{"formula": "TaBiV2O10", "sg": "Amm2", "xc": "PBEsol+U", "volume [Å³/atom]": 15.8}
{"formula": "Y2H2SOSe2", "sg": "Pm", "xc": "LDA", "volume [Å³/atom]": 17.5}
{"formula": "cubic strontium titanium oxide", "sg": "Pm-3m", "xc": "PBEsol", "volume [Å³/atom]": 11.8, "experiment": "volume = 11.85 Å³/atom (diffraction)"}
{"formula": "TaAl2", "sg": "P4/mmm", "xc": "r2SCAN", "volume [Å³/atom]": 21.1}
{"formula": "Ti2MnFePt4", "sg": "Cmmm", "xc": "HSE06", "volume [Å³/atom]": 14.9}
{"formula": "Sr7CaP4", "sg": "R3m", "xc": "r²SCAN+rVV10", "volume [Å³/atom]": 41.2}
{"formula": "HfSi5C4Ge2", "sg": "P3m1", "xc": "MS1", "volume [Å³/atom]": 14.1}
{"formula": "B4P2BiSb", "sg": "P-4m2", "xc": "TPSS", "volume [Å³/atom]": 15.2}
{"formula": "TaMoW2", "sg": "Fm-3m", "xc": "PBEsol", "volume [Å³/atom]": 16.0}
{"formula": "In4Al3Sb4As3", "sg": "R3m", "xc": "PBEsol", "volume [Å³/atom]": 29.4}
{"formula": "LaNi3Cu2", "sg": "P6/mmm", "xc": "PET-OMat-S (machine-learned potential)", "volume [Å³/atom]": 14.7}
{"formula": "monoclinic Ba2BiSbO6", "xc": "PBEsol", "volume [Å³/atom]": 15.5, "experiment": "volume = 15.54 Å³/atom (diffraction)"}
{"formula": "RbLaSe2", "sg": "P-3m1", "xc": "PET-OMAD-S (machine-learned potential)", "volume [Å³/atom]": 33.5, "experiment": "RbLaSe2 (R-3m): volume = 33.60 Å³/atom (153 K, diffraction)"}
{"formula": "Pt3CuAl2", "sg": "P4/mmm", "xc": "optB86b-vdW", "volume [Å³/atom]": 14.2}
{"formula": "zirconium dialuminide (ZrAl2)", "sg": "P6/mmm", "xc": "HSE06", "volume [Å³/atom]": 17.9}
{"formula": "Ge4SnSSe4", "sg": "R3m", "case": "[1-100] axis strained uniaxially by +1.5%", "xc": "r2SCAN", "volume [Å³/atom]": 24.2}
{"formula": "K2AlH5", "sg": "P4/mmm", "xc": "MS2", "volume [Å³/atom]": 15.3}
{"formula": "CoMn3Ni4", "sg": "P4/mmm", "xc": "PBEsol", "remark": "not the ground state", "volume [Å³/atom]": 10.5}
{"formula": "PbGe5Si2", "sg": "P3m1", "xc": "GFN1-xTB (tight binding)", "volume [Å³/atom]": 25.6}
{"formula": "BaCuSn", "sg": "P-6m2", "xc": "OFR2", "volume [Å³/atom]": 29.1}
{"formula": "Ti2MoZr6N3", "sg": "C2/m", "xc": "PBEsol", "volume [Å³/atom]": 16.4}
{"formula": "ScAl2N3", "sg": "P-6m2", "case": "[1-100] axis strained uniaxially by -1.5%", "xc": "MACE-MPA-0 (machine-learned potential)", "volume [Å³/atom]": 11.1}
{"formula": "LaLu2Y3Bi6", "sg": "C2/m", "xc": "MACE-MPA-0 (machine-learned potential)", "volume [Å³/atom]": 32.1}
{"formula": "HgZnSeTe", "sg": "Cc", "xc": "PBEsol", "volume [Å³/atom]": 28.0}